## LiGdO2 (space group #141)
DFT (PBEsol) results
max. atomic spin moment m_s: 6.770 Bohr magnetons

## Na2V2CrO7 (space group #113)
r2SCAN meta-GGA results
max. atomic spin moment m_s: 3.490 Bohr magnetons

## EuInAlO4 (space group C2)
PBE+U results
max. atomic spin moment m_s: 6.740 Bohr magnetons

## LuFeSi2 (space group #62)
DFT (PBE) results
max. atomic spin moment m_s: 0.000 Bohr magnetons

## FeOCl (space group #13), [100] axis strained uniaxially by -1%
LDA+U results
max. atomic spin moment m_s: 4.009 Bohr magnetons

## Nd2NiO4 (space group #139), pressurized to 6 GPa
DFT (PBE) results
remark: not the ground state
max. atomic spin moment m_s: 2.959 Bohr magnetons
experiment: Nd2NiO4 (low-temperature tetragonal (LTT) Ruddlesden-Popper, P42/ncm) at ambient pressure: ordered moment = 3.2 μB (powder, for Nd, 1.5 K, earlier experiment)

## Mg3Co3Al7 (space group #194)
DFT (PBE) results
max. atomic spin moment m_s: 0.000 Bohr magnetons

## Y4Fe3B6 (space group R-3m)
DFT (PBE) results
max. atomic spin moment m_s: 2.940 Bohr magnetons

## Cr6Co16Si7 (space group I4/mmm)
DFT (PBE) results
max. atomic spin moment m_s: 2.650 Bohr magnetons

## CoZn5O6 (space group #156)
DFT (PBE) results
max. atomic spin moment m_s: 2.600 Bohr magnetons

## HfVNiSi4 (space group #63)
DFT (PBE) results
max. atomic spin moment m_s: 0.250 Bohr magnetons

## MoO2 (space group #225)
HSE06 hybrid DFT results
max. atomic spin moment m_s: 1.917 Bohr magnetons

## EuSrVO4 (space group #107)
LAK results
max. atomic spin moment m_s: 6.232 Bohr magnetons

## CrAsS4, two-dimensional (2D) nanosheet, biaxial in-plane strain ε = +0.75%
DFT (PBE) results
remark: not the ground state
max. atomic spin moment m_s: 3.146 Bohr magnetons

## Tl2LiFeF6 (space group #164)
DFT (PBE) results
max. atomic spin moment m_s: 3.895 Bohr magnetons

## MgMn6P4 (space group #38)
DFT (PBE) results
max. atomic spin moment m_s: 1.990 Bohr magnetons

## MnAl2Te4 (space group #42), under biaxial strain of -2.4% in the (001) plane, other dimensions fixed
DFT (PBEsol) results
max. atomic spin moment m_s: 3.943 Bohr magnetons

## Ag2SnV3O8 (space group #9)
PBE+U results
max. atomic spin moment m_s: 1.890 Bohr magnetons

## Cu2CoSnSe4 (space group C2), +3% biaxial strain in the (001) plane
DFT (PBEsol) results
max. atomic spin moment m_s: 2.053 Bohr magnetons

## SbFe3F12 (space group #229)
PBE+U results
max. atomic spin moment m_s: 4.430 Bohr magnetons

## ordered NiHf0.5Ti0.5O3 (space group #146), (0001) biaxial strain, ε = +1.6%
LDA+U results
max. atomic spin moment m_s: 1.703 Bohr magnetons

## Gd3Rh3Zn8 (space group #71)
PBE+U results
max. atomic spin moment m_s: 6.970 Bohr magnetons

## RbVGe3O8 (space group Cm)
PBE+U results
max. atomic spin moment m_s: 1.850 Bohr magnetons

## MnCl2 (space group #12), under biaxial strain of +2.4% in the (001) plane, other dimensions fixed
DFT-LDA results
max. atomic spin moment m_s: 4.279 Bohr magnetons
energy difference ΔE with respect to the unstrained lattice: 6.740 meV atom⁻¹
average in-plane stress (tensile positive): 2.114 GPa

## CsK2VF7 (space group #127)
r2SCAN meta-GGA results
max. atomic spin moment m_s: 0.960 Bohr magnetons

## CoAl2O4 (space group #227), constrained to the CoFe2O4 lattice
DFT (PBEsol) results
remark: doubtful
max. atomic spin moment m_s: 2.321 Bohr magnetons
experiment: unstrained CoAl2O4 (spinel, Fd-3m): ordered moment = 1.9 μB (for Co, collinear, along [001])

## RbNaCuBr4 (space group I-4m2)
r2SCAN meta-GGA results
max. atomic spin moment m_s: 0.493 Bohr magnetons

## YCrO3 (space group #167)
DFT (PBE) results
max. atomic spin moment m_s: 2.250 Bohr magnetons
experiment: YCrO3 (Pnma): ordered moment = 2.96 μB (for Cr, 4.2 K)

## NiAlF5 (space group #12), (001) biaxial strain, ε = +0.8%
PBEsol+U results
max. atomic spin moment m_s: 1.811 Bohr magnetons
energy difference ΔE with respect to the unstrained lattice: 1.288 meV atom⁻¹
average in-plane stress (tensile positive): 2.213 GPa

## PbMnTi2O6 (space group #123)
DFT (PBE) results
max. atomic spin moment m_s: 4.881 Bohr magnetons

## Li2CoCl4 (space group #65)
LDA+U results
max. atomic spin moment m_s: 2.613 Bohr magnetons
experiment: ordered moment = 2.1 μB (for Co, 1.5 K, zero-field neutron powder diffraction)

## Na2MnO2F (space group #12)
r2SCAN meta-GGA results
max. atomic spin moment m_s: 3.720 Bohr magnetons